Computed values

[AFQMC on cohesion (against r2SCAN)] Mg2Al4ZrSiN8 (P1): cohesive energy correction ΔE_coh from AFQMC = 0.03 eV atom⁻¹
[r2SCAN] Ba3Sb2P4 (P2_1): calculated minimum direct band gap = 0.75 eV
[r2SCAN] Zr6SnSi2 (P-62m): average volume per atom = 21.0 A^3/atom
[r2SCAN] Zn2BeN2 (P6_3/mmc): average volume per atom = 10.0 A^3/atom
[r2SCAN] TiTa2W2B4C3 (P-6m2): mass per unit volume = 12.13 g/cm³, decomposition energy ΔEd (compound minus competing phases) = 35 meV atom⁻¹, atomization energy per atom = 7.63 eV atom⁻¹, density of states at the Fermi level = 0.10 per eV per atom
[r2SCAN+rVV10] Ge2Bi5 (Imma): E_f = 0.04 eV atom⁻¹
[r2SCAN+rVV10] Mn7As3 (I4/mmm): total magnetic moment per atom = 0.00 μB/atom
[r2SCAN] Cu4Ti3S6 (P2_1/m), (10-2) surface: WF = 4.33 eV
[r2SCAN] Hf3TiN5 (P2_1/m): E_f = -1.87 eV atom⁻¹
[r2SCAN] In4C3 (I-43d): total magnetic moment per atom = 0.00 μB/atom
[r2SCAN+U] MnSi2B2O8 (Pnma): average volume per atom = 10.0 A^3/atom
[r2SCAN] SrCoN (Cmcm): E_f = -0.58 eV atom⁻¹
[r2SCAN] Li6SrLa4V8O24 (P2): calculated Eg = 0.42 eV
[r2SCAN] BiRh2O6 (Pnnm): E_f = -0.93 eV atom⁻¹
[r2SCAN] V2MnCo3Si2 (Pn-3m), (221) surface: surface energy σ = 2.65 J m-2
[r2SCAN+U] MgNiCo3O8 (R-3m) (remark: the magnetic order is undecided): largest local moment = 1.66 μB, magnetic polarization J = 0.09 T, min(E_non-FM) − EFM = -28 meV per magnetic atom
[r2SCAN] ruthenium(IV) oxide (RuO2) (P4_2/mnm), spin-restricted: average volume per atom = 10.4 A^3/atom [measured: RuO2 (P42/mnm): volume = 10.45 Å³/atom (diffraction)]
[r2SCAN] Li5(B2H7)2(BH4)3 (P2_1/c): calculated Eg = 6.07 eV
[r2SCAN] InGeO (P2_1/m): mass per unit volume = 5.60 g/cm³, decomposition energy ΔEd (compound minus competing phases) = 18 meV atom⁻¹, atomization energy per atom = 4.05 eV atom⁻¹
[r2SCAN] Mn3Ni2Be20Al5 (R3m): average volume per atom = 9.5 A^3/atom
[r2SCAN] Ca2PdTe (Cmcm): total magnetic moment per atom = 0.00 μB/atom
[r2SCAN] Y2NiRh3Ge4 (P-4m2): shear modulus G = 68 GPa, E-modulus = 176 GPa
[HSE06] Ni6MnFe2Si3O16 (R3m) (remark: the magnetic order is undecided): largest local moment = 4.21 μB, magnetic polarization J = 0.73 T, min(E_non-FM) − EFM = -67 meV per magnetic atom
[r2SCAN+rVV10] Ni3GaP3 (Pmm2): E_f = -0.46 eV atom⁻¹